Computed values

MnRh₄Sc₃ (R3̄m, rhombohedral)
functional: r²SCAN
bulk modulus: 155 GPa

iron(III) iodate (P6₃, hexagonal)
functional: r²SCAN
bulk modulus: 34 GPa
expt.: bulk modulus = 55 GPa (synchrotron powder X-ray diffraction)

Ca5Ta4O15 (P-3c1)
functional: r²SCAN
bulk modulus: 157 GPa

full-Heusler Fe₂SiV
functional: r²SCAN
bulk modulus: 209 GPa

Au₄Ga₂Y₃ (C2/m, monoclinic)
functional: r²SCAN
bulk modulus: 100 GPa

CuPt₂Sr₂ (Immm, orthorhombic)
functional: r²SCAN
bulk modulus: 77 GPa

Cu₂HfSi₄Ti (P4mm, tetragonal)
functional: r²SCAN
bulk modulus: 141 GPa

Hf3Zr2Bi2 (C2/m)
functional: r²SCAN
bulk modulus: 103 GPa

Ir3Ga2Al (P4/mmm)
functional: r²SCAN
bulk modulus: 248 GPa

Rh2VSn (I4/mmm)
functional: r²SCAN
bulk modulus: 192 GPa

Al₄C₂SSe (I4̄, tetragonal)
functional: r²SCAN
bulk modulus: 115 GPa

Co₂O₈PbV₂ (I4₁cd, tetragonal)
functional: r²SCAN+U
bulk modulus: 90 GPa

As₂RuSrV (I4̄m2, tetragonal)
functional: r²SCAN
bulk modulus: 77 GPa

Pb₁₃Rh₄Sr₃ (Pm3̄n, cubic)
functional: r²SCAN
bulk modulus: 62 GPa

TiCu7Al5 (Imm2)
functional: r²SCAN
bulk modulus: 140 GPa

BiZnO3 (R3)
functional: r²SCAN
bulk modulus: 131 GPa